First-principles data

lithium gold silicide (LiAu2Si) [Pnma, No. 62] was studied in r2SCAN meta-GGA, where its V/N equals 17 A^3/atom.
Sc16Zr48C [I4/mmm] (no spin) was studied in r2SCAN meta-GGA, where its V/N equals 23 A^3/atom.
Within r²SCAN+rVV10, Zn4O3S [I-42m] is found to have a V/N of 13 A^3/atom.
Experiment gives MnSi (P213) a volume of 11.82 Å³/atom (diffraction). B20 MnSi was studied in r2SCAN meta-GGA, where its V/N equals 12 A^3/atom.
Within r2SCAN meta-GGA, zirconium titanium oxide (ZrTi2O6) [P42/mnm, No. 136] is found to have a V/N of 11 A^3/atom.
Within r2SCAN meta-GGA, gold tin phosphide (Au3SnP7) [P21/m, No. 11] is found to have a V/N of 19 A^3/atom.
Cu8CoGa7O16 [P1] was studied in r2SCAN meta-GGA, where its V/N equals 12 A^3/atom.
Bi2In2Te5 [P-3m1] was studied in vdW-DF-cx, where its V/N equals 32 A^3/atom.